crystal	symmetry	case	method	cell volume per atom [Å³/atom]	observed
In<sub>2</sub>FeSiSe<sub>6</sub>	No. 193	-	r²SCAN+rVV10	24.5	-
GaO(OH)·H2O	P1	no spin	r²SCAN+U	7.9	-
Bi<sub>3</sub>RhCa<sub>3</sub>	No. 12	-	r2SCAN	31.2	-
Fe<sub>21</sub>W<sub>2</sub>B<sub>6</sub>	No. 225	-	r2SCAN	10.4	-
TaGa<sub>2</sub>O<sub>5</sub>	No. 1	-	r2SCAN	11.8	-
anatase-type SnO<sub>2</sub>	-	-	r2SCAN	13.6	SnO2 (P42/mnm): volume 11.91 Å³/atom (diffraction)
SrIn2ZrN4	R3m	-	r2SCAN	15.1	-
Ru<sub>2</sub>P<sub>2</sub>Se	No. 62	-	r²SCAN+rVV10	15.3	-